Simulation summary

| Compound | Space group | Case | measured | Method | Remark | Result |
|---|---|---|---|---|---|---|
| CuNbO3 | C2/m | -3% isotropic strain within the (100) plane | - | PBEsol | - | lowest zone-center optical phonon frequency (negative if imaginary) 37.86 cm^-1 |
| Mg6S2Te3Se | Cm | - | - | HSE06 | - | calculated minimum direct band gap 2.457 eV; mh* (harmonic average over directions) 0.487 m0 |
| Cs2Au2Se3S | Amm2 | - | - | PBEsol | without LO-TO splitting | highest phonon wavenumber at q = 0 (without LO–TO splitting) 311 cm^-1 |
| WMo2Cr | F-43m | -1.5% isotropic strain within the (001) plane | - | MACE-MPA-0 (machine-learned potential) | - | lowest zone-center optical phonon frequency (negative if imaginary) 179.8 cm^-1 |
| CsAlH4 | F-43m | - | - | SCAN0 | - | volume 20.7 Å³ per atom |
| Pd2Cl3F5 | Cm | - | - | r2SCAN | - | ⟨dNN⟩ for F 1.937 angstrom; ⟨dNN⟩ for Cl 2.238 angstrom |
| LiTaO2 | P63/mmc | - | - | mTASK | - | CBM effective mass 1.45 m0 |
| SrAg2PbCl6 | R-3 | - | - | HSE06 | - | volume 30.1 Å³ per atom |
| Li3Lu2ScPt3Ge3 | Imm2 | - | - | PBE0-1/3+SOC | - | calculated minimum direct band gap 2.218 eV |
| WC-type molybdenum phosphide | - | strained +4.5% in shear between [0001] and [11-20] | - | r2SCAN | - | room-temperature resistivity 11.6 uOhm cm |
| La3Cu | P4/mmm | - | - | LDA | doubtful: it includes the strain energy of another functional's geometry | formation enthalpy 0.02 eV/atom |
| Sr6Cu2AuBi3 | Immm | - | - | r2SCAN | doubtful | mh* (harmonic average over directions) 0.156 m0 |
| GaAl4N2P3 | I-4m2 | +1.6% (001) biaxial strain, out-of-plane dimension fixed | - | HISS+SOC | - | calculated band gap Eg 1.08 eV |
| Y2CoRu3P4 | C222 | - | - | PET-OMat-S (machine-learned potential) | - | formation enthalpy -1.01 eV/atom |
| Zr4S3SeTe4 | P3m1 | - | - | LDA | doubtful: it includes the strain energy of another functional's geometry | formation enthalpy -1.20 eV/atom |
| Ti3Ge4Si2 | C222 | - | - | HSE06 | - | DOS within ~0.2 eV of EF 0.343 states/eV per atom |
| Nb4Ni4SiGe3 | I4mm | - | - | r2SCAN | - | lattice parameter a 5.097 angstrom; unit-cell edge length c 12.99 angstrom; calculated density 8.391 g/cm^3; average distance from each atom to its closest neighbor 2.435 angstrom; distance from germanium to the closest atom in its first coordination shell 2.357 angstrom; d_max from Ge to its first coordination shell 2.693 angstrom |
| BaOs2O6 | P-31m | - | - | PBEsol | - | volume 14.9 Å³ per atom |
| GeSi3 | Cc | -3% axial strain in the [100] direction | - | MS-B86bl | - | DOS within ~0.2 eV of EF 0.083 states/eV per atom |
| germanium disulfide (GeS2) | Fdd2 | - | volume = 24.82 Å³/atom (diffraction) | r²SCAN+SOC | - | volume 27.8 Å³ per atom |
| YZn2Ga2 | I4/mmm | - | - | WC | - | formation enthalpy -0.45 eV/atom |
| LiLaS2 | I41/amd | - | - | HSE06 | - | calculated band gap Eg 3.05 eV |
| V2GeSi3 | Amm2 | - | - | LDA | doubtful: it includes the strain energy of another functional's geometry | formation enthalpy -0.40 eV/atom |
| Cd6SeS3Te2 | C2 | +1.2% shear strain between [100] and [010] | - | CAM-B3LYP | - | calculated minimum direct band gap 4.080 eV |